Computed values

At the LDA level, Sc₂InN₃ (space group P3̄m1, no. 164) (remark: doubtful: it includes the strain energy of another functional's geometry) shows a formation energy of -1.58 eV per atom.
At the PBE level, Ti₂Fe₃Ga (space group P6₃/mmc, no. 194) (remark: doubtful) shows a formation energy of -0.38 eV per atom.
According to PBEsol, PbWO₅ (space group Pm, no. 6) has a formation energy of -1.55 eV per atom.
At the PBEsol level, copper aluminate spinel shows a formation energy of -2.32 eV per atom. In the lab, it shows a formation enthalpy of -1823 kJ/mol (298 K).
At the r2SCAN+rVV10 level, Mo₄O₅ (space group I4/m, no. 87) (remark: doubtful: it includes the strain energy of another functional's geometry) shows a formation energy of -1.19 eV per atom.
According to PBE, Ba₂ScTaO₆ (space group Amm2, no. 38) has a formation energy of -3.13 eV per atom.
At the LDA level, Hf4Pb4C5Ge3 (space group P3m1) (remark: doubtful: it includes the strain energy of another functional's geometry) shows a formation energy of 0.68 eV per atom.
At the MS2 level, WTa₃SeTe₇ (space group Pm, no. 6) (remark: doubtful: it includes the strain energy of another functional's geometry) shows a formation energy of -0.33 eV per atom.
At the rSCAN level, tin antimonide (space group P6₃/mmc, no. 194) shows a formation energy of 0.07 eV per atom.
According to PET-MAD-S 1.6+D3(BJ) (machine-learned potential), bismuth tellurobromide (space group P6₃mc, no. 186) has a formation energy of -0.66 eV per atom. When BiTeBr (P3m1) is measured, the formation enthalpy is -127.2 kJ/mol (298 K, from decomposition vapour pressure data).
At the MS2 level, PbGe₂SiTe₅ (space group P3m1, no. 156) (remark: doubtful: it includes the strain energy of another functional's geometry) shows a formation energy of -0.02 eV per atom.
According to rVV10, Hf₆ZrC₇ (space group R3̄m, no. 166) (remark: doubtful: it includes the strain energy of another functional's geometry) has a formation energy of -0.95 eV per atom.
According to PBE, CsSb2Se6 (space group Fd-3m) has a formation energy of -0.18 eV per atom.
According to PBEsol, HfNb (space group Pm3̄m, no. 221) has a formation energy of 0.13 eV per atom.
According to MS2, Hg₆S₄SeTe (space group P3m1, no. 156) (remark: doubtful: it includes the strain energy of another functional's geometry) has a formation energy of -0.11 eV per atom.
According to PET-MAD-S 1.6+D3(BJ) (machine-learned potential), ordered Cd₀.₅Hg₀.₅Br₂ (space group P4̄m2, no. 115) has a formation energy of -0.93 eV per atom.
At the SevenNet-l3i5 (machine-learned potential) level, KTlI2 (space group P-3m1) shows a formation energy of -1.18 eV per atom.
According to SCAN, KLaHf₂O₆ (space group Amm2, no. 38) (remark: doubtful: it includes the strain energy of another functional's geometry) has a formation energy of -3.66 eV per atom.
According to PBEsol, spinel CdCr2O4 (space group Fd-3m) has a formation energy of -1.74 eV per atom.
According to PET-MAD-S 1.6 (machine-learned potential), Mg₂MoN₂Br (space group P6̄m2, no. 187) has a formation energy of -0.70 eV per atom.
According to r²SCAN, AgCo (space group R3̄m, no. 166) (remark: doubtful: it includes the strain energy of another functional's geometry) has a formation energy of 0.42 eV per atom.
According to PBEsol, ScInN2 (space group P3m1) has a formation energy of -0.92 eV per atom.
At the PBEsol level, ordered InP₀.₅As₀.₂₅Sb₀.₂₅ (space group R3m, no. 160) shows a formation energy of -0.13 eV per atom.
At the LDA level, m-hafnium oxide (remark: doubtful: it includes the strain energy of another functional's geometry) shows a formation energy of -3.99 eV per atom. In experiments on HfO2 (P21/c), the formation enthalpy is -1144.7 kJ/mol (monoclinic, 298 K).